Calculated properties

According to MACE-MPA-0 (machine-learned potential), TiMoSi2C4 [P3m1] has a minimum optical phonon frequency ω_min at the Γ point (imaginary modes negative) of 98.24 cm^-1.
According to r²SCAN, Hg2GeTe4 [I-4] (-1% biaxial strain in the (100) plane) has a strain-induced change in total energy of 0.838 meV atom⁻¹ and an average of the two in-plane principal stresses (tension taken as positive) of -0.368 GPa.
At the HSE level, FeCo3Pt [P21/m] (at 12 GPa) shows a net spin moment of 1.89 μB per atom.
At the r²SCAN-L level, NbCu2 [Fd-3m] (remark: doubtful: the cell isn't fully relaxed) shows a net spin moment of 0.41 μB per atom.
At the SevenNet-0 (machine-learned potential) level, ordered LiSn0.5Ge0.5Te2 [Cm] shows a bulk modulus of 18 GPa.
Experiment gives N2 (face-centred cubic, Pa-3) a density of 1.026 g/cm³ (single crystal). According to HSE06+D3, N [Immm] has a b-axis length of 4.666 Å, a density ρ of 1.093 g/cm3, a mean nearest-neighbour (NN) spacing of 1.102 Å, a minimum first-shell distance around N of 1.102 Å and a first-shell N bond distance (max.) of 1.102 Å.
At the rVV10 level, C4H16B5NO11 [P1] (-1.5% biaxial strain in the (001) plane) (remark: doubtful: the cell isn't fully relaxed) shows a strain-induced change in total energy of 0.426 meV atom⁻¹ and an average of the two in-plane principal stresses (tension taken as positive) of -0.519 GPa.
At the rVV10 level, MgMnSi [P4/nmm] (+2.4% uniaxial strain along [001], other dimensions held) shows a strain-induced change in total energy of 4.348 meV atom⁻¹ and a uniaxial tensile stress (negative in compression) of 3.611 GPa.
At the HSE06+D3(BJ) level, ordered Sb2Se1.5Te1.5 [R-3m] shows a calculated smallest direct gap of 0.212 eV.
According to LDA, B-type Y2O3 has an effective mass of electrons of 1.06 m_e.
At the r²SCAN level, LuYTl6 [P4/mmm] (+1.5% shear strain between [100] and [001]) shows an average DOS within approximately ±0.2 eV of the Fermi level of 0.453 states/eV per atom, a strain-induced change in total energy of 0.430 meV atom⁻¹ and a shear component of the stress tensor of 0.357 GPa.
According to GGA-PBEsol, ordered W1.5Mo1.5Ni [P4mm] has a stiffness matrix element C33 of 329.0 GPa, a stiffness matrix element C44 of 154.7 GPa and a Poisson's ratio (Hill) of 0.358.
At the PBEsol+DMFT level, Ti2IrPtNi2Tl2 [P-4m2] shows a maximum dynamically screened moment of a d shell in the paramagnetic state of 0.193 Bohr magnetons, a maximum equal-time d-shell moment of 1.576 Bohr magnetons and a quasiparticle mass enhancement of 1.333.
According to HSEsol, Cd2SnGeP4 [Aem2] has a calculated bandgap of 0.80 eV.
At the HSE level, Fe5CoRh2 [I4/mmm] shows an average DOS within approximately ±0.2 eV of the Fermi level of 0.193 states/eV per atom, a spin polarization around the Fermi energy of -11.51 % and a largest on-site spin moment of 3.403 Bohr magnetons.
At the HSEsol+SOC level, La2Sc2HfZrPt4 [C222] (+2.25% shear strain between [100] and [001]) shows an average DOS within approximately ±0.2 eV of the Fermi level of 0.682 states/eV per atom.
According to SevenNet-0 (machine-learned potential), Sc2AsSbO8 [Cmmm] has a minimum optical phonon frequency ω_min at the Γ point (imaginary modes negative) of 128.7 cm^-1.
According to TPSS, MoSiC2 [P-4m2] (at 2.5 GPa) has an average volume per atom of 11.6 Å3/atom.
In experiments on unstrained SrFeO3 (Pm-3m), the saturation moment per atom is 0.7 μB (in a saturating field, 4 K, pulsed-field magnetization along [111]). According to GGA-PBEsol, cubic perovskite SrFeO3 [Pm-3m] (+2% biaxial strain in the (001) plane, other dimensions held) has a net spin moment of 0.69 μB per atom.
At the PBE0 level, NaLiGeTeO6 [R3] (+2% biaxial strain in the (0001) plane) shows a calculated smallest direct gap of 5.732 eV.
According to GGA-PBEsol, Hf2ZrCr3N6 [P-62m] (remark: doubtful: the average over energy may be far from the value at the Fermi level itself, and can even change the other way) has an average DOS within approximately ±0.4 eV of the Fermi level of 0.589 states/eV per atom.
At the HSE level, Ba4CoCuSi6 [Fmm2] (remark: doubtful) shows an average volume per atom of 25.4 Å3/atom.
At the PET-OMat-S (machine-learned potential) level, HfPdP [P-62m] shows a bulk modulus of 160 GPa.
At the HSE level, NbPt [P4/nmm] (on the lattice of NbCu) shows an average DOS within approximately ±0.2 eV of the Fermi level of 0.402 states/eV per atom.
At the r²SCAN level, Ba3Al2In4 [C2/m] (at 6 GPa) shows a unit cell dimension a of 11.78 Å, a b-axis length of 4.875 Å, a unit-cell edge length c of 9.302 Å, a density ρ of 5.993 g/cm3, a mean nearest-neighbour (NN) spacing of 2.955 Å and a minimum first-shell distance around Al of 2.697 Å.
According to r²SCAN, Zr2W2N3 [C2/m] (+1.6% uniaxial strain along [100], other dimensions held) has an average DOS within approximately ±0.2 eV of the Fermi level of 0.242 states/eV per atom, a strain-induced change in total energy of 4.245 meV atom⁻¹ and a uniaxial tensile stress (negative in compression) of 6.591 GPa.
At the HSE06+D3 level, Se2S [P1] (-2.4% biaxial strain in the (001) plane) shows a first-shell S bond distance (max.) of 2.189 Å and an ε_⊥ (normal to the (001) plane) of 1.795 %.
At the r²SCAN level, ordered Rb0.5Na0.5PbBi [P3m1] (on the lattice of RbNaPb2Sb2) (remark: doubtful: the gap is so narrow that the bands may be crossed or inverted) shows a calculated bandgap of 0.10 eV.
According to PBEsol+DMFT, MgPt4PdSb [P4/mmm] (+0.75% biaxial strain in the (001) plane) has a maximum dynamically screened moment of a d shell in the paramagnetic state of 0.006 Bohr magnetons, a maximum equal-time d-shell moment of 0.662 Bohr magnetons and a quasiparticle mass enhancement of 1.005.
According to r²SCAN, BaSrLaTaO6 [Cm] (-1.5% uniaxial strain along [001]) has an effective mass of electrons of 0.87 m_e.
At the r²SCAN level, CrCu3 [Pmmn] (+2% biaxial strain in the (001) plane) shows an average DOS within approximately ±0.2 eV of the Fermi level of 0.431 states/eV per atom and a largest on-site spin moment of 3.637 Bohr magnetons.
According to HSE, MgNiZn10 [Imm2] (on the lattice of NiPdZn10) has an average DOS within approximately ±0.4 eV of the Fermi level of 0.166 states/eV per atom.